CaHfNi₄Si₄ (C2/m), +2% uniaxial strain along [100], other dimensions held | DFT-PBE | D(E) averaged from about 0.2 eV below to about 0.2 eV above EF: 0.643 states/eV per atom
Si₂GeSn (R3m) | WC | D(E) averaged from about 0.2 eV below to about 0.2 eV above EF: 0.070 states/eV per atom
TaTiS2Se2 (P-6m2) | PBE+D3(BJ) | D(E) averaged from about 0.2 eV below to about 0.2 eV above EF: 0.482 states/eV per atom
LiZrNbAg (Pmm2) | DFT-r2SCAN | D(E) averaged from about 0.2 eV below to about 0.2 eV above EF: 0.858 states/eV per atom
HfTaNbN₃ (I4mm), on the lattice of HfTaNbC3 | SCAN | D(E) averaged from about 0.2 eV below to about 0.2 eV above EF: 0.346 states/eV per atom
Ni₂GaSb (Pmn2₁) | DFT-PBEsol | D(E) averaged from about 0.2 eV below to about 0.2 eV above EF: 0.314 states/eV per atom
L10 iron platinum | DFT-PBE | D(E) averaged from about 0.2 eV below to about 0.2 eV above EF: 0.672 states/eV per atom | average band velocity magnitude at EF: 5.023 10⁵ m/s | spin polarization around the Fermi energy: -41.09 % | highest spin magnetic moment among all atomic sites: 2.944 μB | ħω_p (directional average): 6.516 eV | unscreened plasma energy in the basal plane: 6.756 eV [experimental value: ordered moment 2.8 μB (for Fe, by neutron diffraction, on a bulk sample)]
MgInGe (F4̄3m) | DFT-PBE | D(E) averaged from about 0.2 eV below to about 0.2 eV above EF: 0.623 states/eV per atom | average band velocity magnitude at EF: 7.600 10⁵ m/s | C11: 41.77 GPa | C12: 37.89 GPa | C44: -12.12 GPa
ZrTiSi₂ (Pmmn), on the lattice of ZrTiGe2 | optB88-vdW | D(E) averaged from about 0.2 eV below to about 0.2 eV above EF: 0.483 states/eV per atom
TaWS₄, 2D sheet | RPBE | D(E) averaged from about 0.2 eV below to about 0.2 eV above EF: 0.407 states/eV per atom
RuCu₃ (Pmmm) | DFT-PBE | D(E) averaged from about 0.2 eV below to about 0.2 eV above EF: 0.715 states/eV per atom | average band velocity magnitude at EF: 4.035 10⁵ m/s
FeCo₆Pt (P4/mmm), -1.5% biaxial strain in the (110) plane | DFT-PBEsol | D(E) averaged from about 0.2 eV below to about 0.2 eV above EF: 1.176 states/eV per atom | spin polarization around the Fermi energy: -58.60 % | highest spin magnetic moment among all atomic sites: 2.502 μB | strain-induced change in total energy: 7.911 meV atom⁻¹ | average in-plane stress (tensile positive): -7.110 GPa
NbMoTiVSi4 (Pmm2), +1.2% biaxial strain in the (010) plane | DFT-r2SCAN | D(E) averaged from about 0.2 eV below to about 0.2 eV above EF: 0.501 states/eV per atom
RuNi2Si6 (I4/mmm) | DFT-PBE | D(E) averaged from about 0.2 eV below to about 0.2 eV above EF: 0.305 states/eV per atom
LiAgH₃ (R3c) | PBE+D4 | D(E) averaged from about 0.2 eV below to about 0.2 eV above EF: 0.093 states/eV per atom
NbWS₃Te (P3m1) | DFT (LDA) | D(E) averaged from about 0.2 eV below to about 0.2 eV above EF: 0.474 states/eV per atom